{"formula": "CrFrF₆", "sg": "R3̄m", "case": "AFM, alternating (101̄0) planes", "xc": "DFT (PBEsol)", "magnetic moment [μB per atom]": 0.00}
{"formula": "Au₂Ni₇", "sg": "P6̄2m", "xc": "SCAN+rVV10", "magnetic moment [μB per atom]": 0.58}
{"formula": "Fe2BC3", "sg": "Fmm2", "case": "on the lattice of Ru2BC3", "xc": "r2SCAN meta-GGA", "magnetic moment [μB per atom]": 0.96}
{"formula": "MnSrSb₂", "sg": "P4/nmm", "case": "under biaxial strain of +0.75% in the (001) plane", "xc": "HSE06 hybrid DFT", "magnetic moment [μB per atom]": 0.00}
{"formula": "Pb₂Al₃MnY₃", "sg": "P6̄2m", "xc": "AM05", "magnetic moment [μB per atom]": 0.18}
{"formula": "MnKAs", "sg": "P4/nmm", "case": "fixed BaMnAs cell", "xc": "DFT-LDA", "magnetic moment [μB per atom]": 0.63}
{"formula": "Mn₃ReHf₂", "sg": "R3̄m", "xc": "vdW-DF-C09", "magnetic moment [μB per atom]": 0.51}
{"formula": "NaCl-type PuSb", "xc": "r2SCAN meta-GGA", "magnetic moment [μB per atom]": 2.51, "observed": "saturation moment per atom 0.34 μB (single crystal, 5 K, SQUID magnetization)"}